Simulation summary

## Mn$_{2}$CoPd$_{3}$ in No. 65
r2SCAN results
total magnetic moment per atom: 1.84 Bohr magnetons per atom

## C$_{4}$H$_{14}$Cl$_{2}$CoN$_{2}$O$_{6}$ in No. 14
PET-OMat-S (machine-learned potential) results
min. optical phonon freq. at Γ (imag. as negative): 49.69 cm⁻¹

## Pb$_{2}$SnCdTe$_{4}$ in No. 12
PBEsol results
ΔE$_{f}$: -0.32 eV/atom

## ScTi$_{3}$P$_{2}$ in No. 107
PET-OMat-S (machine-learned potential) results
G$_{H}$: 77.51 GPa
Young's modulus (Voigt–Reuss–Hill average): 193.6 GPa
stiffness matrix element C11: 197.9 GPa
stiffness matrix element C12: 99.86 GPa
stiffness matrix element C13: 74.54 GPa
stiffness matrix element C33: 265.3 GPa

## Cu$_{3}$NbO$_{4}$ in No. 121
RPA@r2SCAN results
ΔE$_{f}$: -1.32 eV/atom

## PbH3F in Pnma
HSE06+D3 results
calculated energy band gap: 5.63 eV

## SnPb2Si13 in P-42m, on the lattice of SnGe2Si13
MACE-MPA-0 (machine-learned potential) results
stiffness matrix element C44: 32.76 GPa
isotropic Poisson ratio (VRH): 0.388
v$_{L}$ (polycrystal): 5.753 km s⁻¹
isotropic aggregate V$_{S}$: 2.466 km s⁻¹
Debye characteristic temperature from elastic data: 297.7 K

## AgCuS in No. 63, -1% biaxial strain in the (001) plane
SevenNet-0 (machine-learned potential) results
E(ε) − E(0): 1.569 meV per atom
average in-plane stress (tensile positive): -1.333 GPa

## TaMnCoRh in No. 119
TM results
total magnetic moment per atom: 0.00 Bohr magnetons per atom

## monoclinic Cu$_{2}$SiS$_{3}$
r2SCAN+D3(BJ)-ATM results
electron effective mass: 0.28 m_e

## wurtzite-derived BeSiN$_{2}$, -1% biaxial strain in the (010) plane
HSE06 results
largest Si–ligand distance in the first coordination shell: 1.738 angstrom
strain perpendicular to the (010) plane: 0.455 %

## In$_{7}$Te$_{10}$ in No. 155, -0.75% biaxial strain in the (0001) plane
HSE06 results
calculated energy band gap: 1.77 eV

## InAl$_{4}$P$_{2}$As$_{3}$ in No. 44
PET-MAD-S 1.6 (machine-learned potential) results
min. optical phonon freq. at Γ (imag. as negative): 62.65 cm⁻¹

## Ir$_{3}$Pt$_{2}$Al$_{5}$ in No. 123
SCAN results
calculated energy band gap: 0.00 eV

## NaCl-type InP, -1.5% biaxial strain in the (001) plane, other dimensions held
HSE06 results
calculated energy band gap: 0.00 eV
experimental value: InP (phase not stated): band gap = 1.35 eV (p-type layer)

## NbWMo$_{2}$Rh$_{2}$ in No. 44
r2SCAN+rVV10 results
mean density of states in a window of roughly ±0.2 eV centred on E$_{F}$: 0.829 states/eV per atom

## ReMoPAs3 in Cm
r2SCAN+SOC results
mean density of states in a window of roughly ±0.2 eV centred on E$_{F}$: 0.438 states/eV per atom

## tetragonal TaRu, -0.5% biaxial strain in the (100) plane
TPSS results
volume per atom: 15.7 Å³ per atom
experimental value: unstrained TaRu (P4/mmm): volume = 15.96 Å³/atom (diffraction)

## GdF$_{3}$ in No. 194
PBE0-1/3 results
largest single-site spin moment (m$_{max}$): 6.855 μ_B

## MnAgGa2 in P4/mmm
MACE-MPA-0 (machine-learned potential) results
volume per atom: 15.4 Å³ per atom

## Co$_{7}$Al in No. 225, +0.8% biaxial strain in the (001) plane
EAM (force field) results
volume per atom: 11.8 Å³ per atom

## K3Na2AuO2Te in P-4m2
PBEsol results
volume per atom: 26.3 Å³ per atom

## Cd$_{8}$Se$_{5}$STe$_{2}$ in No. 22
r2SCAN results
mean density of states in a window of roughly ±0.4 eV centred on E$_{F}$: 0.277 states/eV per atom

## Zr$_{2}$SnS$_{6}$ in No. 164
B3LYP results
calculated lowest direct bandgap: 2.853 eV